Computed values

GFN1-xTB (tight binding) predicts that 4H-Ge [P6<sub>3</sub>/mmc] has a V/N of 24.4 A^3/atom. Experiment gives Ge (Fd-3m) a volume of 22.64 Å³/atom (298 K, diffraction).
PBE+D3(BJ) gives Zr<sub>2</sub>CS<sub>2</sub> [I4/mmm] a G<sub>Hill</sub> of 35.93 GPa, an isotropic Young's modulus in the Voigt–Reuss–Hill (VRH) scheme of 90.15 GPa, a C<sub>11</sub> of 276.8 GPa, a C<sub>12</sub> of 94.64 GPa, a C<sub>13</sub> of 11.00 GPa and a C<sub>33</sub> of 33.95 GPa.
CHGNet 0.3.0+D3(BJ) (machine-learned potential) gives a sheet of W2MoTe2SSe3 (-1.5% biaxial strain in its plane) a strain energy of 4.079 meV atom⁻¹ and an average in-plane stress σ<sub>2D</sub> (+ tensile, − compressive) of -1.377 N/m.
GGA-PBE gives CdZn<sub>5</sub>O<sub>6</sub> [P3m1] (-1% biaxial strain in the (0001) plane) a strain energy of 1.509 meV atom⁻¹ and a mean biaxial stress (tension positive) of -1.878 GPa.
PET-OMAD-S+D3(BJ) (machine-learned potential) gives 1T-HfSe<sub>2</sub> [P-3m1] a min. optical phonon freq. at Γ (imag. as negative) of 105.7 cm⁻¹.
GLLB-SC predicts that Ca6N2PAs [P4/mmm] has a calculated VBM–CBM gap of 2.33 eV.
GGA-PBEsol predicts that TaNbN<sub>2</sub> [Imm2] has a S-wave velocity of the polycrystalline material of 4.702 km/s and a θ<sub>D</sub> from the mean sound velocity of 702.5 K.
GGA-PBEsol predicts that Ni3Ag2Cu7 [P-4m2] has a calculated VBM–CBM gap of 0.00 eV.
r²SCAN predicts that HfWO<sub>4</sub> [P2<sub>1</sub>] (+1.2% uniaxial strain along [100]) has a V/N of 10.9 A^3/atom.
SevenNet-0 (machine-learned potential) predicts that Mo<sub>3</sub>CrN<sub>4</sub> [P-6m2] (+0.8% biaxial strain in the (0001) plane) has a V/N of 10.1 A^3/atom.
MACE-MPA-0 (machine-learned potential) gives Li2S [Pn-3m] a V/N of 24.4 A^3/atom. When Li2S (Fm-3m) is measured, the volume is 15.62 Å³/atom (diffraction).
GGA-PBE gives Fe4Pt3Pd [Cmmm] a V/N of 13.9 A^3/atom.
r²SCAN gives RuCoPdSi6 [Imm2] (remark: doubtful: it includes the strain energy of another functional's geometry) an E<sub>form</sub> of -0.32 eV atom⁻¹.
LDA gives spinel ZnIn<sub>2</sub>O<sub>4</sub> a calculated smallest direct gap of 1.434 eV.
GGA-PBEsol predicts that a two-dimensional crystal of AsSb<sub>3</sub>Se<sub>3</sub>Te<sub>3</sub> (remark: doubtful) has an ionization potential (IP) of 5.19 eV.
GGA-PBE gives TiTaNbCo<sub>9</sub> [P4mm] (-2% biaxial strain in the (001) plane) an out-of-plane strain normal to (001) of 1.993 %.
GGA-PBEsol predicts that a two-dimensional crystal of Ge<sub>2</sub>CO<sub>2</sub> (+1.5% biaxial strain in its plane) has an ionization potential (IP) of 7.51 eV.
GFN1-xTB (tight binding) predicts that Al<sub>3</sub>GaP<sub>4</sub> [P-43m] (+1.6% biaxial strain in the (111) plane) has a V/N of 22.2 A^3/atom.
MACE-MPA-0 (machine-learned potential) gives SnZnO2 [P-6m2] a V/N of 15.1 A^3/atom.
rev-vdW-DF2 predicts that AuBr [P4<sub>2</sub>/ncm] (-0.8% biaxial strain in the (001) plane) has a strain energy of 0.409 meV atom⁻¹ and a mean biaxial stress (tension positive) of -0.334 GPa.
r²SCAN predicts that ZrNb<sub>5</sub>CN<sub>5</sub> [P3m1] (+1% uniaxial strain along [11-20]) has a calculated VBM–CBM gap of 0.00 eV.
r²SCAN gives In3Te2S [P-3m1] (-1.5% biaxial strain in the (0001) plane) a mean density of states in a window of roughly ±0.2 eV centred on E<sub>F</sub> of 0.400 states/eV per atom, a strain energy of 2.562 meV atom⁻¹ and a mean biaxial stress (tension positive) of -1.053 GPa.
GGA-PBEsol predicts that a two-dimensional crystal of SnO (+1% biaxial strain in its plane) has an electron affinity of 2.51 eV.
r²SCAN gives Sr<sub>2</sub>NbRuO<sub>6</sub> [I4/m] a mean density of states in a window of roughly ±0.2 eV centred on E<sub>F</sub> of 0.297 states/eV per atom, a spin polarization near E<sub>F</sub> of -99.79 % and a maximum atom-resolved spin moment of 0.804 μB.